Calculated properties

Calculations on Cs$_{2}$SiCl$_{3}$F$_{3}$ in Fmm2, no. 42 with r²SCAN yield an atomic volume of 26.2 Å³/atom.

Calculations on NiCo$_{2}$Si$_{6}$ in Immm, no. 71 with SevenNet-l3i5 (machine-learned potential) yield an atomic volume of 12.9 Å³/atom.

With PBE+D3(BJ), we obtain for ReWMoS$_{6}$ in Cm, no. 8 an atomic volume of 17.1 Å³/atom.

With GGA-PBEsol, we obtain for AlBP2 in C2/m an atomic volume of 15.6 Å³/atom.

With MACE-MPA-0+D3(BJ) (machine-learned potential), we obtain for Ti2N2ClBr in Pmm2 an atomic volume of 17.3 Å³/atom.

With MACE-MPA-0 (machine-learned potential), we obtain for SnTiHf$_{2}$Pb$_{4}$O$_{12}$ in Imm2, no. 44 an atomic volume of 14.2 Å³/atom.

Calculations on LaSbTe in P4/nmm, no. 129 with GGA-PBEsol yield an atomic volume of 30.0 Å³/atom.

Calculations on Bi$_{3}$SbAsO$_{4}$Cl in P1, no. 1 with GGA-PBE yield an atomic volume of 19.7 Å³/atom.

Calculations on Pd12In3Pb in Im-3m with MACE-MPA-0 (machine-learned potential) yield an atomic volume of 17.0 Å³/atom.

Calculations on Bi2Sb2SeSTe4 in Cm with GGA-PBEsol yield an atomic volume of 30.2 Å³/atom.

Calculations on Al$_{2}$GaAsSb$_{2}$ in P3m1, no. 156 with PET-OMat-S (machine-learned potential) yield an atomic volume of 27.8 Å³/atom.

Calculations on W$_{2}$CSi in P$\bar{6}$m2, no. 187 with GGA-PBEsol yield an atomic volume of 12.4 Å³/atom.

With r²SCAN, we obtain for BaS$_{2}$ in C2/c, no. 15 an atomic volume of 29.8 Å³/atom. Experimentally, it has a volume of 29.04 Å³/atom (diffraction).

With Stillinger-Weber (force field), we obtain for Cd2SeS in R3m an atomic volume of 26.2 Å³/atom.

With PBEsol+U, we obtain for Ti$_{2}$SrBaO$_{6}$ in Fm$\bar{3}$m, no. 225 an atomic volume of 12.4 Å³/atom.

Calculations on Al$_{3}$PAs$_{2}$ in Cc, no. 9 with PET-MAD-S 1.6 (machine-learned potential) yield an atomic volume of 22.1 Å³/atom.

With GGA-PBEsol, we obtain for sulvanite-type Cu3NbS4 in P-43m an atomic volume of 20.0 Å³/atom. As measured, Cu3NbS4 (P-43m) has a volume of 20.80 Å³/atom (294 K, diffraction).

Calculations on TaVN in P4/nmm with GGA-PBEsol yield an atomic volume of 11.4 Å³/atom.

Calculations on Ga$_{8}$SrBa in C2/m, no. 12 with MACE-MPA-0 (machine-learned potential) yield an atomic volume of 22.6 Å³/atom.

Calculations on TiSc$_{2}$SiO$_{7}$ in Cm, no. 8 with GGA-PBEsol yield an atomic volume of 12.2 Å³/atom.

Calculations on cubic TiBaO$_{3}$ in Pm$\bar{3}$m, no. 221 with GGA-PBEsol yield an atomic volume of 12.6 Å³/atom. When TiBaO3 (Pm-3m) is measured, the volume is 12.87 Å³/atom (diffraction).

With GGA-PBE, we obtain for Hf$_{3}$Si$_{3}$N$_{8}$ in Imm2, no. 44 an atomic volume of 11.4 Å³/atom.

Calculations on defect chalcopyrite Ga$_{2}$CdSe$_{4}$ with DFT-LDA yield an atomic volume of 24.6 Å³/atom. As measured, it has a volume of 25.28 Å³/atom (diffraction).

Calculations on tetragonal SiS$_{2}$ with DFT-LDA yield an atomic volume of 20.7 Å³/atom. In the lab, SiS2 (I-42d) shows a volume of 21.34 Å³/atom (diffraction).

With PET-OMAD-S (machine-learned potential), we obtain for Cu$_{2}$Ag in P$\bar{3}$m1, no. 164 an atomic volume of 13.3 Å³/atom.

Calculations on MoCrSi2 in P21 with GGA-PBEsol yield an atomic volume of 13.1 Å³/atom.

Calculations on ZrHfCSi in Pmc2$_{1}$, no. 26 with MACE-MPA-0 (machine-learned potential) yield an atomic volume of 14.4 Å³/atom.

Calculations on LaNiSi in I41md with GGA-PBE yield an atomic volume of 20.5 Å³/atom.

With MEAM (force field), we obtain for rock-salt TiC in Fm$\bar{3}$m, no. 225 an atomic volume of 10.8 Å³/atom. In experiments on it, the volume is 10.13 Å³/atom (diffraction).

Calculations on Sr2SbVO6 in Pm with revPBE yield an atomic volume of 16.9 Å³/atom.

With PET-OMAD-S (machine-learned potential), we obtain for YPbPSe in P4/mmm an atomic volume of 25.0 Å³/atom.

Calculations on Sn2GeSiO8 in P-1 with GGA-PBEsol yield an atomic volume of 10.3 Å³/atom.